r²SCAN run on isokite (CaMg(PO4)F) finished: net magnetic moment = 0.00 μB/atom
r²SCAN run on tetragonal Ba2MnCd2As2O2 [I4/mmm, #139] finished: net magnetic moment = 0.00 μB/atom
r²SCAN run on cubic Y4Ir7Ge6 [Im-3m, #229] finished: net magnetic moment = 0.00 μB/atom
r²SCAN run on cubic ScPb3 [Pm-3m, #221] finished: net magnetic moment = 0.00 μB/atom
r2SCAN+rVV10 run on orthorhombic Rb4As3 [Cmcm, #63] finished: net magnetic moment = 0.00 μB/atom
HSE06 run on orthorhombic SrGe2O5 [Pbam, #55] finished: net magnetic moment = 0.00 μB/atom
r²SCAN run on hexagonal Mg2Ni3Zn [P6_3/mmc, #194] finished: net magnetic moment = 0.00 μB/atom
r²SCAN run on cubic Rb2LiTbCl6 [Fm-3m, #225] (remark: 4f moments left out) finished: net magnetic moment = 0.00 μB/atom
r2SCANh run on CaV2O6 [C2/m] finished: net magnetic moment = 0.00 μB/atom
HSE06 run on BiTaO4 [Pnna] finished: net magnetic moment = 0.00 μB/atom
r2SCAN+U run on MnGaSnO5 [Pnnm] finished: net magnetic moment = 0.00 μB/atom
r²SCAN run on orthorhombic Sc2Mo [Cmcm, #63] finished: net magnetic moment = 0.00 μB/atom
r²SCAN run on orthorhombic SrZn2O3 [Cmc2_1, #36] finished: net magnetic moment = 0.00 μB/atom
r²SCAN run on hcp Li [P63/mmc] finished: net magnetic moment = 0.00 μB/atom
r²SCAN run on D022 VPt3 [I4/mmm, #139] finished: net magnetic moment = 0.00 μB/atom; vs experimental value: saturation moment per atom 0.025 μB (4.2 K, high-field magnetization to 150 kOe)
r²SCAN run on cubic LuIr7 [Fm-3m, #225] finished: net magnetic moment = 0.00 μB/atom
r²SCAN run on trigonal TmCuO2 [P3m1, #156] (remark: 4f moments left out) finished: net magnetic moment = 0.00 μB/atom
r2SCAN+rVV10 run on monoclinic RbSeO2F [P2_1/m, #11] finished: net magnetic moment = 0.00 μB/atom
r2SCAN+U run on sarcopside-type Ni3(PO4)2 [P21/c] (remark: the magnetic order is undecided) finished: net magnetic moment = 0.15 μB/atom
r²SCAN run on cubic NaSn3 [Pm-3m, #221] finished: net magnetic moment = 0.00 μB/atom
r²SCAN run on orthorhombic NaY(SeO3)2 [Pna2_1, #33] finished: net magnetic moment = 0.00 μB/atom
r²SCAN run on tetragonal Ag2HgSiS4 [I-42m, #121] finished: net magnetic moment = 0.00 μB/atom
r²SCAN run on ZnSc2O4 spinel finished: net magnetic moment = 0.00 μB/atom
r2SCAN+rVV10 run on monoclinic K3HfS3 [C2/m, #12] finished: net magnetic moment = 0.00 μB/atom
r²SCAN run on hexagonal Mg2PtGa [P6_3/mmc, #194] finished: net magnetic moment = 0.00 μB/atom
HSE06+D3 run on tetragonal Al2SiTe [I-42d, #122] finished: net magnetic moment = 0.00 μB/atom
r2SCAN+rVV10 run on orthorhombic Hf2Sb3Te [Pnnm, #58] finished: net magnetic moment = 0.00 μB/atom
r2SCANh run on rhombohedral Li2Mg3Si2 [R3m, #160] finished: net magnetic moment = 0.00 μB/atom
r²SCAN run on tetragonal ZrTi2Ge [I-4, #82] finished: net magnetic moment = 0.00 μB/atom
r²SCAN run on orthorhombic LiSrSb [Pnma, #62] finished: net magnetic moment = 0.00 μB/atom
r²SCAN run on Ti2MoCu [P4/mmm] finished: net magnetic moment = 0.00 μB/atom
r²SCAN run on Tm6Ni2Sn [Immm] (remark: 4f moments left out) finished: net magnetic moment = 0.00 μB/atom